DFT results

When YTaO4 (M' monoclinic, P2/c) is measured, the formation enthalpy is -2067 kJ/mol (powder, 298 K, oxide melt solution calorimetry with literature oxide enthalpies). Within DFT (PBEsol), YTaO4 (C2/m) is found to have a heat of formation of -3.29 eV per atom.

Rb3Au3Sb2 (R-3m) was studied in r²SCAN+D3(BJ), where its heat of formation equals -0.53 eV per atom.

Within rVV10, WMoO6 (Pmc21) is found to have a heat of formation of -2.18 eV per atom.

BaMg2PbSb (Pmm2) was studied in DFT (PBEsol), where its heat of formation equals -0.54 eV per atom.

Within RPBE, Al2B4P3N3 (C2) (remark: doubtful: it includes the strain energy of another functional's geometry) is found to have a heat of formation of -0.23 eV per atom.

A 2D form of Bi4Sb2Te7S2 was studied in PET-OMAD-S (machine-learned potential), where its heat of formation equals -0.19 eV per atom.

Within SevenNet-0 (machine-learned potential), SrPd2As2 (I4/mmm) is found to have a heat of formation of -0.79 eV per atom.

In experiments on GeSe (Pnma), the formation enthalpy is -50.3 kJ/mol (298.15 K, fluorine combustion calorimetry). Within DFT-LDA, α-GeSe is found to have a heat of formation of -0.23 eV per atom.

TiTaCN (R3m) was studied in PET-OMAD-S (machine-learned potential), where its heat of formation equals -1.27 eV per atom.

Within MS2, a sheet of TaMoSe4 (Cm) (1 layer) (remark: doubtful: it includes the strain energy of another functional's geometry) is found to have a heat of formation of -0.74 eV per atom.

LiOsO3 (R-3c) was studied in DFT (PBEsol), where its heat of formation equals -1.40 eV per atom.

MnFe2Co (P2/m) was studied in MACE-MPA-0 (machine-learned potential), where its heat of formation equals 0.04 eV per atom.

Within revPBE, InVO4 (Cmcm) is found to have a heat of formation of -2.05 eV per atom.

spinel ZnCr2S4 (Fd-3m) was studied in PET-OMat-S (machine-learned potential), where its heat of formation equals -0.78 eV per atom.

Within r2SCAN meta-GGA, GaAlO3 (R3c) (remark: doubtful: it includes the strain energy of another functional's geometry) is found to have a heat of formation of -2.72 eV per atom.

Within DFT (PBE), ordered Sn0.5Si0.5O2 (C2221) is found to have a heat of formation of -2.03 eV per atom.

Co3Al2Fe (P-3m1) was studied in DFT (PBE) (remark: doubtful: it includes the strain energy of another functional's geometry), where its heat of formation equals -0.43 eV per atom.

Within PW91, HgGeSe2 (Pmn21) (remark: doubtful: it includes the strain energy of another functional's geometry) is found to have a heat of formation of -0.11 eV per atom.

Co3Ni3Sn4Te2S2 (Cm) was studied in r2SCAN meta-GGA, where its heat of formation equals -0.12 eV per atom.

Within revPBE, TaNb2W3C5 (Cm) (remark: doubtful: it includes the strain energy of another functional's geometry) is found to have a heat of formation of -0.29 eV per atom.

Within SCAN, Ga3PSb2 (Imm2) (remark: doubtful: it includes the strain energy of another functional's geometry) is found to have a heat of formation of -0.22 eV per atom.

Within optB88-vdW, a sheet of BiSbTe3 (P2/m) (1 layer) (remark: doubtful: it includes the strain energy of another functional's geometry) is found to have a heat of formation of -0.09 eV per atom.

Cs2CdSeSO6 (R3m) was studied in SevenNet-l3i5+D3(BJ) (machine-learned potential), where its heat of formation equals -1.47 eV per atom.

Pd8Sn3PbGe4 (Cm) was studied in DFT (PBE), where its heat of formation equals -0.40 eV per atom.